tetragonal NbYO4 (space group P-4m2) was studied in GGA-PBE (remark: doubtful), where its me* equals 0.65 m₀.
monoclinic Al4PAsSb2 (space group Pm) was studied in GGA-PBE, where its me* equals 0.33 m₀.
monoclinic Al2Ga2P3As (space group Pm) (uniaxial [100] strain of +3.6%) was studied in GGA-PBEsol, where its me* equals 0.32 m₀.
orthorhombic Mo3WTe8 (space group Pmm2) (-1.6% biaxial strain parallel to (010)) was studied in r2SCAN+rVV10 (remark: doubtful), where its me* equals 0.43 m₀.
monoclinic MoVTaO8 (space group Cm) was studied in GGA-PBEsol, where its me* equals 1.12 m₀.
Within GGA-PBE, monoclinic PtTiS4 (space group P2/m) (remark: doubtful) is found to have a me* of 1.50 m₀.
Within r2SCAN meta-GGA, tetragonal HfTiPb2O6 (space group P4/mmm) (remark: doubtful) is found to have a me* of 0.80 m₀.
Within SCAN, tetragonal Zr2YKO6 (space group P4/mmm) (same cell size and shape as KLaZr2O6) is found to have a me* of 0.55 m₀.
cubic NbTaCs2O6 (space group Fm-3m) was studied in revTPSS, where its me* equals 0.40 m₀.
Within GGA-PBEsol, tetragonal Nb2TaK3O9 (space group P4/mmm) (shear strain of +2.25% between the [001] and [110] directions) is found to have a me* of 0.39 m₀.
Within LAK, monoclinic Si3GeO8 (space group P2) is found to have a me* of 0.43 m₀.
monoclinic GeSi2N4 (space group Pm) was studied in GFN1-xTB (tight binding), where its me* equals 0.88 m₀.
CdZnS2 (space group P3m1) (+2% biaxial strain in the (10-10) plane) was studied in vdW-DF-C09, where its me* equals 0.14 m₀.
Within r2SCAN meta-GGA, Rb2HgF4 (space group I4/mmm) is found to have a me* of 0.63 m₀.
Within DFT-LDA, cubic TiSrO3 (space group Pm-3m) is found to have a me* of 0.51 m₀. Experimentally, it has an electron mass of 1.8 mₑ (roughly, a density-of-states mass, at light doping, below 9 K, from the electronic specific heat, on Nb-doped single crystals).
CsGeClI2 (space group Pmmm) was studied in GGA-PBE, where its me* equals 0.78 m₀.
InScO3 (space group R32) was studied in GGA-PBEsol, where its me* equals 0.34 m₀.
Within GGA-PBE, orthorhombic GeSn3O8 (space group Cmmm) is found to have a me* of 0.16 m₀.
Within rev-vdW-DF2, rhombohedral Al2TeSe (space group R3m) (remark: doubtful) is found to have a me* of 0.41 m₀.
tetragonal Ti2LaKO6 (space group P4/mmm) (+1.5% biaxial strain parallel to (100)) was studied in GGA-PBE (remark: doubtful), where its me* equals 0.58 m₀.
Within PBEsol+SOC, a 2D sheet of AlInO3 is found to have a me* of 0.48 m₀.
Within GGA-PBEsol, orthorhombic WHfO5 (space group Pmm2) ((001) biaxial strain, ε∥ = +2%, ε⊥ = 0) (remark: doubtful: the gap is so narrow that the bands may be inverted) is found to have a me* of 0.77 m₀.
Within r2SCAN meta-GGA, orthorhombic Ga8P3As5 (space group Amm2) is found to have a me* of 0.08 m₀.
monoclinic Cs2SiSe3 (space group C2/m) (shear strain of +5.4% between the [001] and [010] directions) was studied in PBE+D3(BJ), where its me* equals 1.21 m₀.